DFT results

At the r²SCAN+D3(BJ)-ATM level, tetragonal La4In2O (I4/mmm) shows a ΔH_f of -1.25 eV per atom. According to SevenNet-l3i5 (machine-learned potential), triclinic CuFeCl3I (P1) (remark: not the ground state; without LO-TO splitting) has a highest-frequency Γ mode without LO–TO splitting of 336 1/cm. At the MACE-MPA-0 (machine-learned potential) level, rhombohedral MgSmPd4In2 (R-3m) shows a frequency of the lowest Γ-point optical mode (negative values denote imaginary frequencies) of 57.87 1/cm. At the rMGGAC level, D022 VPt3 (+1.5% biaxial strain parallel to (100)) shows a net spin moment of 0.25 μB/atom. When unstrained VPt3 (I4/mmm) is measured, the saturation moment per atom is 0.025 μB (4.2 K, high-field magnetization to 150 kOe). According to DFT-LDA, Pt5CuP (P4/mmm) (+2.4% uniaxial strain along [100], other dimensions held) has a DOS near E_F (about ±0.2 eV) of 0.797 states/eV per atom, an E_strained − E_unstrained of 8.240 meV atom⁻¹ and a longitudinal stress in uniaxial tension (+) or compression (−) of 7.714 GPa. At the rigid-ion Morse (force field) level, orthorhombic BaSrZr2O6 (Pmm2) (remark: doubtful) shows a frequency of the lowest Γ-point optical mode (negative values denote imaginary frequencies) of 75.82 1/cm. At the SCAN level, InBN2 (R3m) shows an atomic volume of 10.5 Å^3/atom. According to DFT (r2SCAN), Pt4SiGe3 (Pm) has a computed VBM–CBM gap of 0.00 eV. According to DFT (PBEsol), trigonal Sn3Ge3Se5Te (P3m1) has a ΔH_f of -0.31 eV per atom. According to SevenNet-0 (machine-learned potential), tetragonal YbNi2Ge2 (I4/mmm) (+3% [001] uniaxial strain) has an E_strained − E_unstrained of 2.313 meV atom⁻¹ and a longitudinal stress in uniaxial tension (+) or compression (−) of 1.566 GPa. At the hybrid DFT (HSE06) level, CsMg3ZnPAs2 (Pmm2) (-0.5% biaxial strain in the (010) plane) shows a computed VBM–CBM gap of 1.72 eV. According to hybrid DFT (HSE06), RbIn2TiCl6 (R3) has a computed VBM–CBM gap of 0.00 eV. At the rVV10 level, triclinic C4H5PO4S (P-1) shows an atomic volume of 11.8 Å^3/atom. At the DFT (r2SCAN) level, tetragonal Nb3Mn (P4/nmm) (remark: not the ground state) shows a D_calc of 8.056 g cm⁻³, an average distance from each atom to its closest neighbor of 2.800 Å, a lattice parameter a of 3.292 Å, a unit cell dimension c of 12.69 Å and a mean distance d_avg of the 14 nearest atoms from the Mn site of 2.947 Å. At the HSE06+D3(BJ) level, NbSn2Se3S3 (R3) shows a computed VBM–CBM gap of 0.00 eV. At the MACE-MPA-0 (machine-learned potential) level, monoclinic NaHgSe (C2/m) (remark: doubtful: it relaxed to a cell whose proportions differ from the given one's by over 8%) shows a modulus of rigidity (Hill average) of 3.69 GPa, a Hill-averaged Young's modulus of 9.61 GPa, a Poisson's ratio (Voigt–Reuss–Hill average) of 0.303, a polycrystalline longitudinal elastic wave velocity v_l of 1.591 km s⁻¹, a transverse sound velocity v_t of the polycrystalline aggregate of 0.845 km s⁻¹ and a θ_D from the mean sound velocity of 88.15 K.